Computed values

* Sn2HfGeO8 (Cmmm): PBEsol hole mass (harmonic mean over directions) 1.671 m_e, shear modulus (Hill average) 99.94 GPa, Young's modulus (Hill average) 257.9 GPa, Poisson's ratio (Hill average) 0.290, longitudinal speed of sound in a polycrystal 6.772 km/s
* Au2MoZr3 (P4/mmm): PET-OMat-S (machine-learned potential) (remark: without LO-TO splitting) highest zone-center phonon 207 cm-1
* Sn2Y4N (I4/mmm), on the lattice of Y4Ge2N: r2SCAN resistivity at 300 K 82.3 μΩ cm
* CuAu-type InCuS2, +1% biaxial strain in the (001) plane: LDA lowest optical phonon at the zone centre (negative if imaginary) 68.30 cm⁻¹
* ZnNaAsO4 (I-4): r2SCAN electron effective mass 0.43 m_e
* Ga9NAs8 (P31m), +2.4% biaxial strain in the (10-10) plane, other dimensions held: GFN1-xTB (tight binding) energy relative to the unstrained cell 10.78 meV/atom, mean in-plane stress, positive in tension 3.011 GPa
* Sn2As2STe4 (P-3m1), on the lattice of Sn2Sb2STe4: LDA (remark: without LO-TO splitting) highest zone-center phonon 193 cm-1
* ZrIr2Ga (I4/mmm), on the lattice of TiIr2Ga: r2SCAN lowest optical phonon at the zone centre (negative if imaginary) 151.9 cm⁻¹, resistivity from phonons at 300 K (in the basal plane) 40.09 μΩ cm, resistivity from phonons at 300 K (along c) 3.983 μΩ cm, electron-phonon coupling constant λ 0.236, electrons' mean free path at 300 K 17.75 nm
* LuSH (P-6m2): r2SCAN formation energy -1.72 eV/atom
* Ca5SrO6 (C2/m), -1.5% biaxial strain in the (001) plane, other dimensions held: HSE06 calculated smallest direct gap 5.448 eV
* AgBrCl (P21/m), -1% uniaxial strain along [010]: vdW-DF3-opt2 density of states within about 0.2 eV of the Fermi level 0.709 states/eV per atom
* NaScTe2 (R3m): PBEsol (remark: doubtful: the cell is unstable against strain in DFT) elastic constant C11 55.98 GPa, elastic constant C12 19.76 GPa, elastic constant C13 18.12 GPa, elastic constant C33 71.61 GPa, elastic constant C44 -9.39 GPa
* MgLa2Y (P4mm), +1.6% biaxial strain in the (001) plane, other dimensions held: HSE06 calculated band gap 0.00 eV
* BiBaO3 (R3): HSE06 calculated band gap 2.93 eV
* GeS2 (Pnnm): HSE06 volume 22.3 Å³/atom [observed: GeS2 (I-42d): volume 22.88 Å³/atom (diffraction)]
* LaCo (R-3m): MS-PBEl formation energy -0.05 eV/atom
* D022 Al3Ta: PBEsol formation energy -0.32 eV/atom [observed: formation enthalpy -95.3 kJ/mol, or -0.247 eV/atom (298 K, Knudsen effusion mass spectrometry)]
* Cd3MgSeTe3 (R3m): PBEsol (remark: doubtful) mean electronic relative permittivity 7.801, long-wavelength refractive index (mean over directions) 2.793
* Co9TiTa2 (P-3m1), +3% biaxial strain in the (0001) plane: EAM (force field) (remark: without LO-TO splitting) highest zone-center phonon 324 cm-1
* Co8N (Fm-3m): SevenNet-0 (machine-learned potential) volume 10.5 Å³/atom
* Ge8SiC (Imm2), -3.6% biaxial strain in the (001) plane, other dimensions held: r2SCAN (remark: without LO-TO splitting) highest zone-center phonon 552 cm-1
* NbCaP2 (R-3m): PET-OMAD-S (machine-learned potential) volume 18.8 Å³/atom
* SnAg2BeTe4 (I-4): HSE06 calculated band gap 1.19 eV
* C2H6Zn (P21/c): HSE06+D3 (remark: doubtful: two programs disagree under rVV10) volume 10.0 Å³/atom
* Mg4Bi (P-3m1): PBEsol volume 24.5 Å³/atom
* ZrInAgSe3 (P21/m): MGGAC hole mass (harmonic mean over directions) 0.431 m_e
* AlB2-type CrB2, +2.25% shear strain between [1-100] and [11-20]: r2SCAN (remark: without LO-TO splitting) highest zone-center phonon 903 cm-1
* Cs3AsO4 (P63), on the lattice of Tl3AsO4: HSE06 calculated smallest direct gap 4.078 eV
* LaOH (R-3m): RS-DDH calculated band gap 4.76 eV
* AgCuMnSiTe4 (I-4): r2SCAN volume 28.9 Å³/atom
* MgY2Al7 (P-4m2): r2SCAN+D3(BJ)-ATM formation energy -0.26 eV/atom
* K2InBiCl6 (R3), +1.12% shear strain between [11-20] and [0001]: r2SCAN static dielectric constant 18.3